| Compound | Space group | System | Theory | Remark | Result | lab value |
|---|---|---|---|---|---|---|
| Pt2NdSi2 | No. 139 | - | DFT (PBEsol) | - | atomic volume 17.1 Å3/atom | - |
| AlGa3N2As2 | No. 115 | - | DFT-LDA | doubtful | average DOS within approximately ±0.2 eV of the Fermi level 0.013 states/eV per atom | - |
| hexagonal gallium phosphide | - | - | DFT (PBEsol) | - | calculated Eg^dir 1.297 eV | GaP (P63mc): band gap 2.19 eV (nanostructure, film, 10 K, photoluminescence excitation) |
| ZrSiC2 | No. 156 | - | SevenNet-0 (machine-learned potential) | - | Voigt–Reuss–Hill shear modulus 60.21 GPa; polycrystalline Young's modulus (Hill) 164.0 GPa; C11 298.9 GPa; C12 140.3 GPa; C13 146.2 GPa; C33 316.6 GPa | - |
| SnGe2 | No. 164 | - | GFN1-xTB (tight binding) | - | atomic volume 27.0 Å3/atom | - |
| PbCdSeTe | R3m | +3% uniaxial strain along [11-20] | HSE06 hybrid DFT | - | calculated Eg^dir 1.316 eV | - |
| PbZrCa2O6 | No. 123 | - | TPSS | doubtful | directional harmonic mean hole mass ⟨1/mh*⟩⁻¹ 0.689 mₑ | - |
| CsCl-type cobalt monosilicide | - | - | DFT (PBE) | - | average DOS within approximately ±0.2 eV of the Fermi level 0.849 states/eV per atom; spin polarization near the Fermi level -57.25 %; maximum site-projected spin moment 0.549 μ_B | - |
| NbCrS4 | - | free-standing 2D crystal | HSEsol | - | calculated Eg 0.00 eV | - |
| tin dioxide | No. 136 | on the lattice of TiO2 | DFT (PBEsol) | - | calculated Eg 2.88 eV | unstrained SnO2 (P42/mnm): band gap 3.6 eV (bulk) |
| CdZn2O3 | Imm2 | -0.75% biaxial strain in the (100) plane | PBE+D4 | - | E_strain 0.837 meV atom⁻¹; mean biaxial stress (tension positive) -1.310 GPa | - |
| SnZrSrBaO6 | No. 216 | +3% uniaxial strain along [001] | DFT (PBEsol) | - | E_strain 9.573 meV atom⁻¹; uniaxial tensile stress (negative in compression) 6.984 GPa | - |
| Cd3Mg3As4 | No. 111 | - | PET-OMat-S (machine-learned potential) | - | heat of formation -0.18 eV atom⁻¹ | - |
| Ru4GeSi3 | No. 146 | +4.5% uniaxial strain along [0001] | MACE-MPA-0 (machine-learned potential) | - | atomic volume 14.0 Å3/atom | - |
| CaCu5-type lanthanum pentanickel | - | -1.6% biaxial strain in the (0001) plane | PW91 | - | average DOS within approximately ±0.2 eV of the Fermi level 0.926 states/eV per atom; spin polarization near the Fermi level -33.73 %; maximum site-projected spin moment 0.328 μ_B | - |
| TiZrLaKO6 | No. 10 | - | DFT (PBE) | - | frequency of the lowest Γ-point optical mode (negative values denote imaginary frequencies) -263.9 1/cm | - |